Simulation summary

## hexagonal WMoO$_4$ (space group No. 187), Cl substituting for O (next to 3 W), dopant: Cl, 6.25%
PBE+D3(BJ) results
lattice constant a: 2.836 Å
lattice parameter c: 10.41 Å
⟨d$_{NN}$⟩ (dopant site, 3-fold coordination): 2.471 Å
atomic volume change ΔΩ/Ω$_0$: 5.496 %

## AuCu3-type LuPd$_3$, Ni substituting for Pd, substitution level 1/24
PBEsol results
lattice constant a: 4.008 Å
⟨d$_{NN}$⟩ (dopant site, 12-fold coordination): 2.805 Å
atomic volume change ΔΩ/Ω$_0$: -0.682 %

## tetragonal CoRh$_2$O$_4$ (space group No. 141), Ga substituting for Co, substitution level 1/4
PBEsol results
lattice constant a: 5.970 Å
lattice parameter c: 8.438 Å
⟨d$_{NN}$⟩ (dopant site, 4-fold coordination): 1.910 Å
atomic volume change ΔΩ/Ω$_0$: 0.492 %

## tetragonal ReMoO$_6$ (space group No. 99), vanadium substituting for Mo, substitution level 1/4
PBE results
lattice constant a: 5.297 Å
lattice parameter c: 3.933 Å
⟨d$_{NN}$⟩ (dopant site, 6-fold coordination): 1.920 Å
atomic volume change ΔΩ/Ω$_0$: 0.179 %

## trigonal BaSr$_2$Ti$_3$O$_9$ (space group No. 164)
PBE results
lattice constant a: 5.609 Å
lattice parameter c: 6.864 Å

## cubic In (space group No. 225)
PBE results
lattice constant a: 4.782 Å

## tetragonal NbAs (space group No. 109)
LDA results
lattice constant a: 3.422 Å
lattice parameter c: 11.54 Å
density: 8.245 g/cc
avg. NN distance r$_{NN}$: 2.591 Å
shortest nearest-neighbor distance: 2.591 Å
observed: a = 3.452, c = 11.68 Å (NbAs type), density = 7.93 g/cm³ (tetragonal)

## delafossite PtCoO$_2$, Cu substituting for Co, dopant: Cu, 14.3%
PBE results
lattice constant a: 2.863 Å
lattice parameter c: 17.98 Å
⟨d$_{NN}$⟩ (dopant site, 6-fold coordination): 1.995 Å
atomic volume change ΔΩ/Ω$_0$: 0.999 %

## PdNiP (space group P31m)
PBEsol results
lattice constant a: 5.956 Å
lattice parameter c: 3.588 Å

## monoclinic PdZrWS$_6$ (space group No. 8), Cl substituting for S (site 3 of 6), substitution level 1/18
PBE+D3(BJ) results
lattice constant a: 11.44 Å
cell length b: 3.280 Å
lattice parameter c: 9.798 Å
⟨d$_{NN}$⟩ (dopant site, 3-fold coordination): 2.560 Å
atomic volume change ΔΩ/Ω$_0$: 1.104 %

## SrGa2H2 (space group P-3m1)
PBE results
lattice constant a: 4.435 Å
lattice parameter c: 4.733 Å
observed: a = 4.393, c = 4.699 Å

## orthorhombic Si$_5$CGe$_4$ (space group No. 44)
PBEsol results
lattice constant a: 3.732 Å
cell length b: 18.83 Å
lattice parameter c: 5.266 Å
density: 3.975 g/cc
avg. NN distance r$_{NN}$: 2.201 Å
shortest nearest-neighbor distance: 1.910 Å

## orthorhombic TaMo$_5$ (space group No. 65), Pb substituting for Mo (next to 4 Mo and 4 Ta), dopant: Pb, 20%
r2SCAN results
lattice constant a: 4.566 Å
lattice parameter c: 3.354 Å
⟨d$_{NN}$⟩ (dopant site, 8-fold coordination): 2.866 Å
atomic volume change ΔΩ/Ω$_0$: 7.247 %

## rhombohedral MgZnO$_2$ (space group No. 166)
PBE results
lattice constant a: 3.038 Å
lattice parameter c: 29.72 Å
density: 5.104 g/cc
avg. NN distance r$_{NN}$: 2.138 Å
shortest nearest-neighbor distance: 2.121 Å

## rhombohedral Y$_2$LuScO$_6$ (space group No. 146)
r2SCAN results
lattice constant a: 5.658 Å
lattice parameter c: 15.84 Å

## cubic AuAlGa (space group No. 216)
PBEsol results
lattice constant a: 6.016 Å
density: 8.957 g/cc
avg. NN distance r$_{NN}$: 2.605 Å
shortest nearest-neighbor distance: 2.605 Å